Computed values

hybrid DFT (HSE06) run on Sc2Ni2Ge (space group Immm), +3% biaxial strain in the (010) plane, other dimensions held finished: calculated bandgap energy = 0.00 eV
DFT (r2SCAN) run on EuLa₂Ga₃ (space group P4/mmm) finished: volume per atom = 26.6 Å³ per atom
SevenNet-0 (machine-learned potential) run on CsCaCO₃F (space group P-6m2) (remark: without LO-TO splitting) finished: ω_max(Γ) = 1409 cm-1
PBEsol+DMFT run on TiAuGa₂ (space group P4/mmm) finished: calculated bandgap energy = 0.00 eV
DFT (LDA) run on CaSnO₃ (space group R-3) finished: direction-averaged optical dielectric constant = 3.860, mean long-wavelength refractive index = 1.965, signed birefringence (nε − nω) = -0.088
DFT (r2SCAN) run on ordered Cd₀.₂Zn₀.₈Te (space group P3m1), +2% biaxial strain parallel to (0001), zero out-of-plane strain finished: strain-induced change in total energy = 7.899 meV atom⁻¹, mean in-plane stress σ∥ (positive = tensile) = 2.019 GPa
HISS run on WNi3 (space group P63/mmc) finished: calculated bandgap energy = 0.00 eV
hybrid DFT (HSE06) run on SrZn2AlGe (space group I4mm) finished: lowest q = 0 optical phonon frequency ν_opt (minus sign if imaginary) = 79.44 cm-1
hybrid DFT (HSE06) run on In4N2PAs (space group I-4), +3% biaxial strain in the (001) plane, other dimensions held finished: strain-induced change in total energy = 22.73 meV atom⁻¹, mean in-plane stress σ∥ (positive = tensile) = 5.174 GPa
DFT (r2SCAN) run on stannite Cu₂ZnSnSe₄, -2% (110) biaxial strain (remark: without LO-TO splitting) finished: ω_max(Γ) = 234 cm-1; vs observed: unstrained Cu2ZnSnSe4 (I-4): highest zone-centre phonon 236 cm⁻¹ (powder, Raman)
HSE06+D3(BJ) run on ordered AlGaTe₀.₅S₀.₅Se₂ (space group Pm) finished: harmonic mean of the directional hole effective masses = 0.535 m_e, Hill shear modulus = 26.11 GPa, E_Hill = 66.06 GPa, Γ-point frequency of the computational cell's topmost phonon branch = 403.6 cm-1, mixing energy relative to AlGaSSe₂ and AlGaTeSe₂ in the R3m structure = 13.26 meV atom⁻¹, VRH Poisson's ratio = 0.265
PET-OMat-S (machine-learned potential) run on Ba₂LaRuO₆ (space group R-3) (remark: not the ground state; without LO-TO splitting) finished: ω_max(Γ) = 705 cm-1